Computed values

YMnNi (space group P21/m) by r2SCAN -> largest atomic moment 3.74 μB, magnetisation 0.00 T, size of the spin polarisation at Fermi level 0.0 %, lead of parallel spins over the best other order -70.4 meV per magnetic atom
MnCrO4 (space group P2/c) by r2SCAN+U -> largest atomic moment 2.70 μB, magnetisation 1.05 T, size of the spin polarisation at Fermi level 100 %, lead of parallel spins over the best other order 10.1 meV per magnetic atom; vs measured: Mn0.5Cr0.5O2 (alloy, orthorhombically distorted rutile, CaCl2 type, Pnnm): saturation moment per atom = 0.107 μB
Sr2TiReO6 (space group P4/m) by r2SCAN+U -> largest atomic moment 1.07 μB, magnetisation 0.00 T, lead of parallel spins over the best other order -371 meV per magnetic atom
Mn3FeO7(OH) (space group Cm) by r2SCAN -> largest atomic moment 3.80 μB, magnetisation 0.20 T, lead of parallel spins over the best other order -63.8 meV per magnetic atom
NaNiH3 (space group Pm-3m) by r2SCAN -> largest atomic moment 0.84 μB, magnetisation 0.00 T, lead of parallel spins over the best other order -53 meV per magnetic atom
Rb3CoS3 (space group P63/m) by r2SCAN (remark: the magnetic order is undecided) -> largest atomic moment 2.52 μB, magnetisation 0.18 T, lead of parallel spins over the best other order 0.0 meV per magnetic atom
Co2O(SO4) (space group I4_1/amd) by r2SCAN+U -> largest atomic moment 2.58 μB, magnetisation 0.00 T, lead of parallel spins over the best other order -20 meV per magnetic atom
V3Cr2C2H4 (space group I4/mmm) by PBE -> largest atomic moment 1.14 μB, magnetisation 0.00 T, size of the spin polarisation at Fermi level 0.0 %
Fe3RhF12 (space group R-3c) by r2SCAN+U -> largest atomic moment 4.07 μB, magnetisation 0.00 T, lead of parallel spins over the best other order -83 meV per magnetic atom
Na3Mn2SbO6 (space group C2/m) by r2SCAN+U -> largest atomic moment 4.27 μB, magnetisation 0.00 T, lead of parallel spins over the best other order -18 meV per magnetic atom
BaAgF6 (space group C2/m) by r2SCAN -> largest atomic moment 0.38 μB, magnetisation 0.00 T, lead of parallel spins over the best other order -9 meV per magnetic atom
Tc2MnB3 (space group Cmcm) by r2SCAN -> largest atomic moment 2.72 μB, magnetisation 0.00 T, size of the spin polarisation at Fermi level 0.0 %, lead of parallel spins over the best other order -40 meV per magnetic atom
Mn2Cl5 (space group C2/m) by r2SCAN+rVV10 -> largest atomic moment 4.38 μB, magnetisation 0.00 T, lead of parallel spins over the best other order -6 meV per magnetic atom
NiMnF4 (space group C2/m) by r2SCAN+U (remark: the magnetic order is undecided) -> largest atomic moment 4.36 μB, magnetisation 0.52 T, lead of parallel spins over the best other order -9.6 meV per magnetic atom
TiVBr6 (space group P4_2/m) by r2SCAN+U+rVV10 -> largest atomic moment 2.38 μB, magnetisation 0.00 T, lead of parallel spins over the best other order -12 meV per magnetic atom
Cu2FeSnSe4 (space group I-42m) by r2SCAN -> largest atomic moment 3.29 μB, magnetisation 0.00 T, lead of parallel spins over the best other order -21 meV per magnetic atom
TiFeNiGa (space group F-43m) by r2SCAN -> largest atomic moment 1.74 μB, magnetisation 0.00 T, size of the spin polarisation at Fermi level 0.0 %, lead of parallel spins over the best other order -60 meV per magnetic atom
CuFeF6 (space group P2_1/c) by r2SCAN+U -> largest atomic moment 4.12 μB, magnetisation 0.89 T
LaEuO2Se (space group Cmcm) by PBE -> largest atomic moment 6.10 μB, magnetisation 0.69 T, size of the spin polarisation at Fermi level 100 %, lead of parallel spins over the best other order 20 meV per magnetic atom
Mg7Mn2O9 (space group P-31m) by r2SCAN+U -> largest atomic moment 4.23 μB, magnetisation 0.00 T, lead of parallel spins over the best other order -39 meV per magnetic atom
Ni3Sb4O6F6 (space group I-43m) by r2SCAN+U -> largest atomic moment 1.73 μB, magnetisation 0.00 T, lead of parallel spins over the best other order -53 meV per magnetic atom
Cr5Mn2Fe (space group P4/mmm) by r2SCAN -> largest atomic moment 3.20 μB, magnetisation 0.68 T, size of the spin polarisation at Fermi level 64 %
BaEr2CoO5 (space group Immm) by PBE (remark: 4f moments left out) -> largest atomic moment 1.92 μB, magnetisation 0.00 T, size of the spin polarisation at Fermi level 0.0 %, lead of parallel spins over the best other order -7 meV per magnetic atom
Li4RuO5 (space group I4/m) by r2SCAN -> largest atomic moment 0.92 μB, magnetisation 0.00 T, lead of parallel spins over the best other order -45 meV per magnetic atom
K2Ti4F13 (space group I4mm) by r2SCAN+U -> largest atomic moment 1.16 μB, magnetisation 0.00 T, lead of parallel spins over the best other order -12.4 meV per magnetic atom
InVF6 (space group Imma) by r2SCAN+U -> largest atomic moment 1.54 μB, magnetisation 0.00 T, lead of parallel spins over the best other order -3 meV per magnetic atom
LuCrF5 (space group C2/c) by r2SCAN+U+rVV10 (remark: the magnetic order is undecided) -> largest atomic moment 3.02 μB, magnetisation 0.42 T, lead of parallel spins over the best other order 0.0 meV per magnetic atom
NaOsO3 (space group Fd-3m) by r2SCAN -> largest atomic moment 1.13 μB, magnetisation 0.00 T, lead of parallel spins over the best other order -209 meV per magnetic atom; vs measured: NaOsO3 (perovskite, Pnma): ordered moment = 1 μB (for Os)
ReCl2F2 (space group I4/mmm) by r2SCAN+rVV10 -> largest atomic moment 1.36 μB, magnetisation 0.00 T, lead of parallel spins over the best other order -119 meV per magnetic atom
Lu2CrF8 (space group Cmmm) by r2SCAN+U -> largest atomic moment 2.98 μB, magnetisation 0.00 T, lead of parallel spins over the best other order -10 meV per magnetic atom
W2CCl2 (space group R-3m) by r2SCAN+rVV10 -> largest atomic moment 0.41 μB, magnetisation 0.00 T, lead of parallel spins over the best other order -11 meV per magnetic atom
Ti4Co3Cu (space group Im-3m) by r2SCAN -> largest atomic moment 1.50 μB, magnetisation 0.18 T, size of the spin polarisation at Fermi level 50 %, lead of parallel spins over the best other order 81.6 meV per magnetic atom